Computed values

Calculations on rock salt stannous selenide (Fm-3m, cubic) with revTPSS yield a cell volume per atom of 26.8 Å3/atom. In the lab, it shows a volume of 27.27 Å³/atom (diffraction).
Calculations on the (010) surface of InGaAs2 (Pmc21) (21.6 Å film) with r2SCAN+D3(BJ) yield an electron affinity χ of 4.19 eV.
With HSE06, we obtain for neutral V_Sn (site 3 of 3) in SiSn (C2, monoclinic) (30 atoms per supercell) a calculated energy of the lowest unoccupied state relative to the highest occupied state of 0.000 eV.
With TASK, we obtain for Er substituting for Mo in scheelite-type SrMoO4 (I41/a) (1 in 4) a total magnetic moment per cell of 6 μB and a largest atomic spin magnetic moment of 3.099 μB.
Calculations on P substituting for Se in Ga2Se2Te (I41md) (1 in 12) with r2SCAN yield a substitution energy of 1.79 eV.
With SOGGA, we obtain for Li2MgCoN2 (R3m, rhombohedral) (remark: not the ground state) a cell volume per atom of 9.2 Å3/atom.
Calculations on Cl_P (8-fold site) in WP2 (tungsten diphosphide) (C2/m, monoclinic) (doped with 8.33% chlorine) with HLE17 yield a N(E) within ~0.4 eV of EF of 0.353 states/eV per atom.
Calculations on Al substituting for Sn in a sheet of ZrSnS2Se2 (under -0.5% of biaxial strain in its plane, 25% Al) with PBEsol (remark: doubtful) yield an electron work function of 6.29 eV.
With MACE-MPA-0 (machine-learned potential), we obtain for the (110) face of MgHf2Ir3 (P4/mmm, tetragonal) (8.9 Å thick film) a surface energy of 1.47 J/m^2.
Calculations on Lu_La in monoclinic lanthanum orthovanadate (1/4 substitution) with r2SCAN yield a calculated width of the largest electronic gap close to EF of 3.802 eV and a calculated energy of the lowest unoccupied state relative to the highest occupied state of 3.802 eV. Measurements on LaVO4 (P21/c) find an optical gap of 3.4 eV (roughly, from a Tauc plot that assumes an indirect gap, at room temperature, by diffuse reflectance, on a polycrystal).
Calculations on the (11-20) face of BaSrF2 (R-3m, rhombohedral) (4.4 Å thick film) with PBEsol yield an electron work function of 2.13 eV.
With HSE03, we obtain for a (110) film of PbZrF6 (about 9 Å thick, with Cl for the outermost F) an electron affinity χ of 3.28 eV.
Calculations on MoSiC2 (P-4m2, tetragonal) with PBEsol yield a unit-cell edge length a of 3.119 Å and a lattice parameter c of 4.777 Å.
Calculations on the (11-20) face of BaPtBi (P63/mmc, hexagonal) (9.4 Å thick film) with r2SCAN yield a N(E) within ~0.4 eV of EF of 0.758 states/eV per atom.
Calculations on Zn_Mn in theta-manganese mononitride (I4/mmm, tetragonal) (1/16 substitution) with BEEF-vdW yield a N(E) within ~0.4 eV of EF of 0.398 states/eV per atom, an electron spin polarization in an energy window around EF of 1.48 %, a total magnetic moment per cell of 4.207 μB and a largest atomic spin magnetic moment of 3.297 μB.
Calculations on neutral F_i in SrRuIrO6 (P312, trigonal) (supercell size: 27 atoms, reference: pure elements) with SCAN+rVV10 (remark: doubtful: it includes the strain energy of another functional's geometry) yield a defect formation enthalpy ΔHf of -0.61 eV.
With mBEEF, we obtain for neutral Al_As (site 2 of 6) in InGaAl4As6 (P3m1, trigonal) (48 atoms per supercell) (remark: doubtful) a calculated width of the largest electronic gap close to EF of 0.353 eV.
With HLE16, we obtain for the (110) surface of HgZnSe2 (I-42d) (4.2 Å film) a calculated lowest direct band-gap energy E_dir of 2.474 eV.
With HSE06, we obtain for Rb substituting for Cs in Cs2NaErF6 (I4/mmm) (1 in 6) (remark: not the ground state; doubtful: the cell isn't fully relaxed) a calculated width of the largest electronic gap close to EF of 7.557 eV, a calculated energy of the lowest unoccupied state relative to the highest occupied state of 7.557 eV, a total magnetic moment per cell of 9 μB and a largest atomic spin magnetic moment of 2.961 μB.
With PBEsol, we obtain for Y3Au2Ga (P4/mmm, tetragonal) a C33 of 119.2 GPa, a C44 of 40.81 GPa, a Voigt-Reuss-Hill Poisson ratio ν_VRH of 0.322, an aggregate compressional wave velocity VP of 3.834 km s⁻¹, a vt (polycrystal) of 1.966 km s⁻¹ and a ΘD (elastic) of 233.0 K.
With PET-OMAD-S (machine-learned potential), we obtain for a neutral Rh-on-Si antisite in YRh2NiSi2 (Imma) (36-atom cell, from the pure elements) a defect formation enthalpy ΔHf of 2.05 eV.
With PBEsol, we obtain for neutral V_F in CsHgBiF6 (P312, trigonal) (27 atoms per supercell) (remark: doubtful: the result may have an error that comes from the set-up or the analysis) a largest atomic spin magnetic moment of 0.250 μB.
Calculations on Ge_Bi in a sheet of BiSb3S3Te3 (1/4 substitution) with r2SCAN (remark: doubtful: a missing or small moment may come from starting with too little spin, or none) yield an electron work function of 5.40 eV.
Calculations on CdZn3Se4 (P-4m2, tetragonal) with evGW0@PBEsol yield a calculated width of the largest electronic gap close to EF of 1.844 eV and a calculated energy of the lowest unoccupied state relative to the highest occupied state of 1.844 eV. Experimentally, CdZn3Se4 (alloy, F-43m) has a band gap of 2.46 eV (film, 15 K, photoluminescence).